Q: What does r²SCAN+D3(BJ) give for CsK2RbAu2P2 (space group No. 6)?
A: The cell volume per atom is 29.9 Å^3/atom.

Task: estimate the GFN1-xTB (tight binding) result for GeSiC2 (space group R3m) (+1% uniaxial strain along [0001]).
Answer: cell volume per atom 12.3 Å^3/atom

Q: What does TM give for cubic Mn-Pd-Pb compound MnPd$_2$Pb (space group Fm$\bar{3}$m, no. 225) (-1.2% (001) biaxial strain)?
A: The cell volume per atom is 16.8 Å^3/atom.

Q: What does PET-MAD-S 1.6 (machine-learned potential) give for KLi2F3 (space group Immm) (-1.6% biaxial strain in the (010) plane)?
A: The cell volume per atom is 11.2 Å^3/atom.

Task: estimate the hybrid DFT (HSE06) result for Ba2CdWO6 (space group I4/m) (at 6 GPa).
Answer: cell volume per atom 14.0 Å^3/atom

Q: What does DFT (PBEsol) give for Au4Ni3 (space group I4/mmm)?
A: The cell volume per atom is 14.2 Å^3/atom.

Q: What does DFT (r2SCAN) give for tetragonal strontium calcium aluminum nitride Sr$_2$CaAlN$_3$ (space group P4/mmm, no. 123)?
A: The cell volume per atom is 18.4 Å^3/atom.

Task: estimate the DFT (PBEsol) result for trigonal sodium hafnium nitride NaHf$_2$N$_3$ (space group P$\bar{3}$m1, no. 164) (+1% (0001) biaxial strain).
Answer: cell volume per atom 12.7 Å^3/atom

Q: What does rVV10 give for La4AsPI4 (space group C2/m)?
A: The cell volume per atom is 36.3 Å^3/atom.

Q: What does DFT (PBEsol) give for monoclinic In$_2$SSe$_2$ (space group Cm, no. 8)?
A: The cell volume per atom is 27.6 Å^3/atom.

Task: estimate the DFT (PBEsol) result for tetragonal In$_4$GeSb$_2$S (space group I$\bar{4}$2m, no. 121).
Answer: cell volume per atom 31.0 Å^3/atom

Task: estimate the DFT (r2SCAN) result for monoclinic ordered BaSi$_{0.5}$Ge$_{0.5}$O$_3$ (space group P2$_1$, no. 4).
Answer: cell volume per atom 16.7 Å^3/atom

Task: estimate the DFT-LDA result for monoclinic ordered CdS$_{0.75}$Te$_{0.125}$Se$_{0.125}$ (space group Pm, no. 6).
Answer: cell volume per atom 25.8 Å^3/atom

Q: What does DFT (PBEsol) give for hexagonal barium silver copper phosphide Ba$_2$AgCuP$_2$ (space group P$\bar{6}$m2, no. 187)?
A: The cell volume per atom is 23.9 Å^3/atom.

Task: estimate the DFT (r2SCAN) result for tetragonal Ru-Au compound RuAu (space group P4/nmm, no. 129).
Answer: cell volume per atom 15.6 Å^3/atom

Q: What does DFT (PBEsol) give for cubic tin oxide Sn$_4$O (space group Pm$\bar{3}$m, no. 221)?
A: The cell volume per atom is 22.7 Å^3/atom.

When MnP4 (P-1) is measured, the volume is 14.61 Å³/atom (diffraction).
Q: What does DFT (r2SCAN) give for 2-MnP4 (space group P-1)?
A: The cell volume per atom is 14.5 Å^3/atom.

Q: What does PET-OMAD-S (machine-learned potential) give for Al3BP3Sb (space group P3m1)?
A: The cell volume per atom is 19.8 Å^3/atom.

Q: What does OFR2 give for SrAlF6 (space group Fm-3m)?
A: The cell volume per atom is 18.4 Å^3/atom.

As measured, Y2Ge2O7 (P41212) has a volume of 13.02 Å³/atom (diffraction).
Task: estimate the r²SCAN+D3(BJ) result for monoclinic Y$_2$Ge$_2$O$_7$ (space group C2/m, no. 12).
Answer: cell volume per atom 14.0 Å^3/atom

Q: What does hybrid DFT (HSE06) give for monoclinic ordered Cs$_{0.5}$K$_{0.5}$LiO (space group Cm, no. 8)?
A: The cell volume per atom is 18.2 Å^3/atom.

Q: What does SCAN+rVV10 give for monoclinic In$_2$ZnSiN$_4$ (space group Pm, no. 6)?
A: The cell volume per atom is 12.9 Å^3/atom.

Q: What does DFT (PBEsol) give for tetragonal calcium tungsten nitride Ca$_3$W$_2$N$_6$ (space group I4/mmm, no. 139) (-3.6% (001) biaxial strain)?
A: The cell volume per atom is 12.8 Å^3/atom.

Q: What does PET-OMAD-S (machine-learned potential) give for tetragonal In$_2$TeN (space group P4/mmm, no. 123)?
A: The cell volume per atom is 22.1 Å^3/atom.